Calculated properties

[r2SCAN] monoclinic zinc metavanadate in C2: theoretical energy gap = 2.83 eV; vs experimental value: optical gap 2.09 eV (from a Tauc plot for an indirect gap, at an unstated temperature, by diffuse reflectance, on a powder)
[PET-OMat-S (machine-learned potential)] tetragonal ZnMnSrP in P4/nmm: mean atomic volume = 20.7 A^3/atom
[MACE-MPA-0 (machine-learned potential)] rhombohedral Al4ZnAs4Te in R3m: mean atomic volume = 24.5 A^3/atom
[HSE06] monoclinic MgZnAsO4F in C2/c: average of the 7 shortest interatomic distances from the Zn site = 2.391 Å
[SevenNet-0+D3(BJ) (machine-learned potential)] tetragonal AgBaSbO4 in P-42c: E_f = -1.42 eV/atom
[HSE06] tetragonal Sr4OSe3 in P4/mmm: theoretical minimum direct band gap = 2.632 eV
[rSCAN] orthorhombic indium(I) sulfide in Fmm2: density of states N(E) averaged over approximately E_F ± 0.2 eV = 0.227 states/eV per atom, average Fermi velocity = 6.892 10⁵ m/s
[r2SCAN] monoclinic IrSbP in P2_1/c: mean atomic volume = 18.7 A^3/atom
[rVV10] monoclinic C7H11NO4 in P2_1, under an applied pressure of 4 GPa (remark: without LO-TO splitting): ω_max(Γ) = 3430 cm-1
[PET-OMat-S (machine-learned potential)] tetragonal NiV5Si2 in P-4m2: E_f = -0.41 eV/atom
[PET-OMat-S (machine-learned potential)] GdVO4 in I41/amd, -0.75% biaxial strain in the (100) plane: strain energy = 1.471 meV per atom, average in-plane normal stress (+ tensile, − compressive) = -2.234 GPa
[PBEsol] Fe in Fm-3m, spins tetrahedral: maximum local spin moment = 1.032 Bohr magnetons; vs experimental value: Fe (γ (fcc)): ordered moment 0.7 μB (for Fe, precipitates in fcc copper, 1.5-4.6 K, neutron diffraction)
[PBEsol] monoclinic Ti4N3SO in Cm, under biaxial strain of +0.8% in the (001) plane: mean atomic volume = 11.6 A^3/atom
[PET-OMat-S (machine-learned potential)] MgCo2Zn3Si2 in P3m1: bulk modulus K = 112 GPa
[r2SCAN] rhombohedral CaBaPBr in R-3m: bulk modulus K = 24 GPa
[GFN1-xTB (tight binding)] tetragonal W8Nb in I4/mmm: single-crystal elastic constant C44 = 187.3 GPa, VRH Poisson's ratio = 0.289, polycrystalline longitudinal sound velocity = 5.339 km s⁻¹, aggregate shear-wave velocity V_S = 2.907 km s⁻¹, Debye temperature from elastic constants = 377.3 K